Simulation summary

Within PBEsol, rhombohedral Ge3Hf3N8 (R-3m, #166) is found to have a density of 8.827 g/cm³, a mean distance to the nearest neighbour of 1.973 Å, a lattice constant a of 6.153 Å, a lattice constant c of 14.90 Å and a mean distance from the Hf site to its 6 nearest neighbours of 2.154 Å.
trigonal ordered GaSe0.625S0.375 (P3m1, #156) was studied in PBE+D3(BJ) (remark: doubtful), where its density equals 4.682 g/cm³ and its lattice constant c equals 31.29 Å.
Within r²SCAN, orthorhombic LuYIn2O6 (Imm2, #44) is found to have a density of 7.405 g/cm³, a mean distance to the nearest neighbour of 2.127 Å, a lattice constant a of 5.712 Å, a lattice constant b of 8.428 Å, a lattice constant c of 5.492 Å and a mean distance from the In site to its 6 nearest neighbours of 2.165 Å.
trigonal Hg2MgZnS4 (P3m1, #156) (ordered, space group P3m1, 30% unlike pairs) was studied in PBEsol, where its density equals 5.557 g/cm³, its mean distance to the nearest neighbour equals 2.434 Å, its lattice constant a equals 4.021 Å and its lattice constant c equals 26.43 Å.
Within PBEsol, triclinic ScAl3B2N6 (P1, #1) is found to have a density of 3.498 g/cm³, a mean distance to the nearest neighbour of 1.708 Å, a lattice constant a of 4.604 Å, a lattice constant b of 5.221 Å, a lattice constant c of 5.247 Å and a mean distance from the Sc site to its 4 nearest neighbours of 2.119 Å.
rhombohedral PbZn4SeTe4 (R3m, #160) was studied in r²SCAN, where its density equals 5.809 g/cm³, its mean distance to the nearest neighbour equals 2.639 Å, its lattice constant a equals 4.292 Å, its lattice constant c equals 56.88 Å and its mean distance from the Zn site to its 4 nearest neighbours equals 2.617 Å.
Within PBE, rhombohedral AgCrS2 (R3m, #160) is found to have a density of 5.039 g/cm³, a mean distance to the nearest neighbour of 2.413 Å, a lattice constant a of 3.543 Å, a lattice constant c of 20.36 Å and a mean distance from the S site to its first shell of neighbours of 2.508 Å. As measured, it has a = 3.496, c = 20.53 Å (diffraction).
CaSnNCl (R3m) was studied in PBEsol, where its density equals 4.266 g/cm³, its mean distance to the nearest neighbour equals 2.474 Å, its lattice constant a equals 3.499 Å, its lattice constant c equals 22.93 Å and its mean distance from the Ca site to its 6 nearest neighbours equals 2.564 Å.
cubic Cu3In (Pm-3m, #221) was studied in PBEsol, where its density equals 9.316 g/cm³, its mean distance to the nearest neighbour equals 2.680 Å, its lattice constant a equals 3.790 Å and its mean distance from the Cu site to its 12 nearest neighbours equals 2.680 Å.
rhombohedral NiPd (R-3m, #166) was studied in PBEsol, where its density equals 10.80 g/cm³, its mean distance to the nearest neighbour equals 2.498 Å, its lattice constant a equals 2.643 Å, its lattice constant c equals 25.16 Å and its mean distance from the Pd site to its 12 nearest neighbours equals 2.668 Å.
Within PBE, monoclinic MgCuF3 (P2/m, #10) is found to have a density of 3.596 g/cm³, a mean distance to the nearest neighbour of 1.903 Å, a lattice constant a of 3.854 Å, a lattice constant b of 3.141 Å, a lattice constant c of 5.677 Å and a β of the conventional cell of 103.3 °.
rock-salt NaCl was studied in r²SCAN, where its density equals 2.227 g/cm³, its mean distance to the nearest neighbour equals 2.793 Å, its lattice constant a equals 5.586 Å and its mean distance from the Na site to its 6 nearest neighbours equals 2.793 Å. Measurements on it find a density of 2.16 g/cm³ (300 K) and a = 5.64 Å (298 K).
tetragonal Y4Ga3AlN8 (P-4, #81) was studied in PBE, where its density equals 5.120 g/cm³, its mean distance to the nearest neighbour equals 2.054 Å, its lattice constant a equals 5.178 Å, its lattice constant c equals 8.514 Å and its mean distance from the Y site to its 4 nearest neighbours equals 2.287 Å.
Within PBE, monoclinic TaNbS5 (Cm, #8) is found to have a density of 3.560 g/cm³, a mean distance to the nearest neighbour of 2.282 Å, a lattice constant a of 9.753 Å, a lattice constant b of 8.231 Å, a lattice constant c of 6.533 Å and a β of the conventional cell of 129.4 °.
InAl2GaSe6 (R3) was studied in LDA, where its density equals 5.555 g/cm³, its mean distance to the nearest neighbour equals 2.524 Å, its lattice constant a equals 6.495 Å, its lattice constant c equals 17.49 Å and its mean distance from the Se site to its first shell of neighbours equals 2.570 Å.
sphalerite (ZnS) was studied in PBEsol, where its density equals 4.224 g/cm³, its mean distance to the nearest neighbour equals 2.317 Å, its lattice constant a equals 5.351 Å and its shortest distance from Zn to another atom equals 2.317 Å. In the lab, ZnS (F-43m) shows a density of 4.1 g/cm³ (zinc blende, average for mineral) and a = 5.41 Å (quoted from Landolt-Börnstein).